herbertsmithite (Cu3Zn(OH)6Cl2): theory against experiment

Curie-Weiss temperature
- calculated, r2SCAN+U: -102 K
- measured: -314 K (roughly)
- measured: -300 K (herbertsmithite, approximate value)

Volume
- calculated, r2SCAN+U: 10.52 Å³/atom
- calculated, DFT (r2SCAN): 10.5 Å³/atom
- calculated, r2SCAN+rVV10: 10.35 Å³/atom
- measured: 10.49 Å³/atom (150 K, diffraction)